Simulation summary

Crystal	Symmetry	System	Functional	Remark	Highest-frequency Γ mode without LO–TO splitting [1/cm]	lab value
α-V2O5	Pmmn	-0.5% biaxial strain in the (001) plane	DFT (PBEsol)	without LO-TO splitting	1039	unstrained V2O5 (Pmmn): highest zone-centre phonon = 992 cm⁻¹ (Raman spectroscopy)
CsCl-type ruthenium monosilicide	-	-1.2% strain applied along the [111] axis	HSE06 hybrid DFT	without LO-TO splitting	261	-
monoclinic In2Ga2AsP2Sb	P2	1 GPa	DFT (PBEsol)	without LO-TO splitting	318	-
Ga5BN6	P3m1	-	GFN1-xTB (tight binding)	without LO-TO splitting	984	-
trigonal Sr4B2O6BrCl	P3m1	-	r2SCAN meta-GGA	without LO-TO splitting	1253	-
trigonal MgHgZn2S4	P3m1	-	DFT (PBEsol)	without LO-TO splitting	374	-
tetragonal PdCuZnAl	P4mm	-	DFT (PBEsol)	without LO-TO splitting	301	-
rock-salt barium telluride	-	+3% (110) biaxial strain	DFT (PBEsol)	without LO-TO splitting	96	-
tetragonal AgCuPS4	I-4	-	DFT (PBEsol)	without LO-TO splitting	527	-
monoclinic In2C3	C2/m	-	DFT (PBEsol)	without LO-TO splitting	1746	-
Ga4AsPSb2	I-4	+1.5% uniaxial strain along [100], other dimensions held	r2SCAN meta-GGA	without LO-TO splitting	334	-
SrCa2O3	P-3m1	at 4 GPa	r2SCAN meta-GGA	without LO-TO splitting	523	-
tetragonal Hf2NbSb	P4/mmm	-	AM05	without LO-TO splitting	206	-
monoclinic MgSbO2F	P2_1/m	+1% strain applied along the [001] axis	rVV10	without LO-TO splitting	635	-
monoclinic CdZn3S3Te	Cm	+3% strain applied along the [100] axis	revPBE0	without LO-TO splitting	291	-
hexagonal lanthana	-	-1.5% strain applied along the [1-100] axis	DFT (PBEsol)	without LO-TO splitting	439	unstrained La2O3 (P-3m1): highest zone-centre phonon = 408 cm⁻¹ (single crystal, Raman spectroscopy)